Simulation summary

CaBi2NpO8 (Cmmm) / DFT-r2SCAN / volume per atom: 15.1 Å3/atom
Sr2CaAu4Al3 (P-4m2) / DFT-r2SCAN / volume per atom: 23.2 Å3/atom
Mg4Pd3Pt2 (P-3m1) / DFT-r2SCAN / volume per atom: 15.5 Å3/atom
K2LaPuO6 (Fm-3m) / r²SCAN+U / volume per atom: 16.7 Å3/atom
Li3In2(PO4)3 (P21/c) / DFT-r2SCAN / volume per atom: 11.7 Å3/atom
Rb5TlCl6 (C2/m) / r²SCAN+rVV10 / volume per atom: 34.5 Å3/atom
Ca6Zn5Ge (Cmmm) / DFT-r2SCAN / volume per atom: 24.2 Å3/atom
K2GdCl5 (Pnma) / r²SCAN+rVV10 / volume per atom: 26.2 Å3/atom
Cs2NaCmBr6 (Fm-3m) / r²SCAN+rVV10 / volume per atom: 36.2 Å3/atom
Sr3CaMn3TiO12 (Pma2) / r²SCAN+U / volume per atom: 11.1 Å3/atom
Cs3Ag2LaF9 (P-3m1) / DFT-r2SCAN / volume per atom: 19.8 Å3/atom
LaYCuZn (P4mm) / DFT-r2SCAN / volume per atom: 23.4 Å3/atom
K5Li2PrF10 (Pnma) / DFT-r2SCAN / volume per atom: 15.3 Å3/atom [experimental value: volume = 15.47 Å³/atom (295 K, diffraction)]
NiAu2AlO6 (C2/c) / r²SCAN+U / volume per atom: 11.0 Å3/atom
C24H12Br2F8N6O2 (P-1) / r²SCAN+rVV10 / volume per atom: 11.1 Å3/atom
CsH3 (Cmcm) / DFT-r2SCAN / volume per atom: 20.6 Å3/atom